{"compound": "Zn3S2Se", "space_group": "R3m", "method": "DFT (PBEsol)", "average volume per atom [Å³/atom]": 20.2}
{"compound": "plattnerite (PbO2)", "expt.": "volume = 13.88 Å³/atom (diffraction)", "method": "PET-OMAD-S (machine-learned potential)", "average volume per atom [Å³/atom]": 14.3}